| Compound | Symmetry | Case | Theory | Remark | Result | measured |
|---|---|---|---|---|---|---|
| ZrSc2Pt3Pd3In3 | Imm2 | +2% biaxial (100) strain at constant perpendicular cell length | r2SCAN | - | lowest optical phonon at the zone centre (negative if imaginary) 28.36 cm⁻¹ | - |
| Hf3GeO8 | Pmmm | - | r2SCAN+rVV10 | - | volume 11.7 Å³ per atom | - |
| Ba2SrNa | Cmmm | on the lattice of Ba2SrCa | LDA | doubtful | mean Fermi velocity 2.899 10⁵ m/s | - |
| ordered Mg0.5Hg0.5S | Pmn2_1 | - | LDA | - | bulk modulus 62 GPa | - |
| Sc3In3Ga2N8 | P2/m | -2.4% biaxial strain in the (010) plane | GAM | - | calculated smallest direct gap 1.557 eV | - |
| TaAg2Cu3 | P4mm | at 4 GPa | HSEsol+SOC | - | volume 13.9 Å³ per atom | - |
| Rb2PtF4Cl2 | I4/mmm | - | PET-MAD-S 1.6 (machine-learned potential) | - | volume 20.4 Å³ per atom | - |
| thortveitite-type Sc2Ge2O7 | C2/m | - | TPSS | - | calculated smallest direct gap 4.787 eV | - |
| Hf3Zn2In | P4/mmm | - | PBEsol | - | elastic constant C33 166.4 GPa; elastic constant C44 79.09 GPa; Poisson's ratio (Hill average) 0.294; longitudinal speed of sound in a polycrystal 4.006 km/s; transverse speed of sound in a polycrystal 2.164 km/s; elastic Debye temperature 272.1 K | - |
| Zr2CuHg | P4/mmm | - | PBEsol | - | lowest optical phonon at the zone centre (negative if imaginary) 83.59 cm⁻¹ | - |
| Ba4H4At3Cl | I4mm | - | r2SCAN+SOC | - | formation energy -1.37 eV per atom | - |
| Bi2VSbO8 | I-4 | at 10 GPa | r2SCAN | - | change in volume -6.314 % | - |
| ordered CsSbS0.5Se1.5 | P1 | - | LDA | doubtful: it includes the strain energy of another functional's geometry | formation energy -0.68 eV per atom | - |
| CdZnSe2 | Pmc21 | - | HSE06 | - | lowest optical phonon at the zone centre (negative if imaginary) 39.45 cm⁻¹ | - |
| rock-salt InN | Fm-3m | -3% uniaxial strain along [110] | MS-B86bl | - | volume 12.7 Å³ per atom | unstrained InN (P63mc): volume 15.39 Å³/atom (diffraction) |
| IrN2 | P21/c | -1.2% biaxial strain in the (010) plane | r2SCAN+D3(BJ)-ATM | - | calculated band gap 0.61 eV | - |
| TaVMn | Imma | - | HSE12 | doubtful: it relaxed to a cell whose proportions differ from the given one's by over 8% | calculated band gap 0.00 eV | - |
| SrMn2As2 | P-3m1 | - | PBEsol | not the ground state | volume 19.5 Å³ per atom | - |
| chalcopyrite BeGeN2 | - | - | PET-MAD-S 1.6 (machine-learned potential) | - | bulk modulus 202 GPa | - |
| HfPtCuIn | F-43m | - | r2SCAN+rVV10 | - | formation energy -0.64 eV per atom | - |
| MgCdZnO3 | Imm2 | - | r2SCAN | - | calculated band gap 1.21 eV | - |
| InPS3Se | P1 | -3% [001] uniaxial strain | r2SCAN | - | volume 25.7 Å³ per atom | - |
| RbAlBr6 | P1 | - | LDA | - | volume 34.0 Å³ per atom | - |
| InB3Sb2As2 | Amm2 | biaxial ε∥ = -3%, (001) plane | HSE06 | - | volume 18.5 Å³ per atom | - |